First-principles data

At the OFR2 level, a (100)-oriented slab of Fe4Pd4Ni5 (ca. 9 Å thick, in the ordered crystal's own setting) shows a net magnetic moment μ of 1.3 Bohr magnetons per atom.

At the SCAN level, wolframite InTaO4 (P2/c) shows a calculated widest gap in the density of states around EF of 4.171 eV and a calculated E_LUMO − E_HOMO of 4.171 eV.

According to DFT-LDA, the (100) surface of CrIr2Rh (I4/mmm) (3.8 Å film) has a calculated bandgap energy of 0.0 eV.

According to r2SCAN+SOC, Ti3TaN (Pm-3m) has a D(E) averaged from about 0.4 eV below to about 0.4 eV above EF of 0.597 states/eV per atom.

According to optPBE-vdW, YLu2Ni3In3 (Amm2) (remark: doubtful: it includes the strain energy of another functional's geometry) has an alloy formation enthalpy from the P-62m parent compounds YNiIn and LuNiIn of 1.121 meV/atom.

At the GGA-PBEsol level, PrPdGa (Pnma) shows a V/N of 20 Å³ per atom.

According to TM, Mn3Al3SiGe2 (Fmm2) has an alloy formation enthalpy from the I4mm parent compounds MnAlSi and MnAlGe of 7.929 meV/atom.

At the GGA-PBEsol level, ZrCo2P2(1 0 0) (I4/mmm) (slab thickness = 3.7 Å) shows a net magnetic moment μ of 0.0 Bohr magnetons per atom.

At the HSE level, Zn4SnSiGe2P8 (Cm) (remark: doubtful: it includes the strain energy of another functional's geometry) shows a heat of formation of -0.2 eV/atom.

According to GGA-PBEsol, Pu2Pd2In(1 0 1) (P4/mbm) (slab thickness = 5.2 Å) (remark: not the ground state) has a D(E) averaged from about 0.2 eV below to about 0.2 eV above EF of 3.526 states/eV per atom, a spin polarization around the Fermi energy of 87.31 % and a maximum local spin moment of 5.034 μ_B.

According to PET-OMat-S (machine-learned potential), the (10-10) surface of Li3CeSb2 (P-3m1) (15.7 Å film) has a surface energy per unit area of 0.8 J m⁻².

According to GGA-PBEsol, LaSc2Ni(1 1 0) (P4/mmm) (slab thickness = 11.4 Å) has an electron work function of 3.3 eV.

At the HSE level, Zr6Ti12O(11-20) (R-3m) (slab thickness = 9.0 Å) shows a D(E) averaged from about 0.2 eV below to about 0.2 eV above EF of 0.596 states/eV per atom.

At the HSE level, Rb2CrH5 (P4/mmm) (remark: not the ground state) shows a calculated widest gap in the density of states around EF of 3.203 eV, a calculated E_LUMO − E_HOMO of 3.203 eV and a maximum local spin moment of 2.409 μ_B.

At the GGA-PBEsol level, the neutral point defect Sb_V in VPd6Sb (P4/mmm) (supercell of 32 atoms) shows a D(E) averaged from about 0.4 eV below to about 0.4 eV above EF of 0.740 states/eV per atom, a spin polarization around the Fermi energy of 37.82 %, a total spin moment per cell of 4.793 μ_B and a maximum local spin moment of 1.491 μ_B.

In experiments on bulk NiWO4 (monoclinic wolframite, P2/c), the band gap is 3.0 eV (powder, 300 K, optical absorption). According to r2SCAN+rVV10, NiWO4(0 1 0) (P2/c) (slab thickness = 5.6 Å) (remark: not the ground state) has a calculated bandgap energy of 2.2 eV.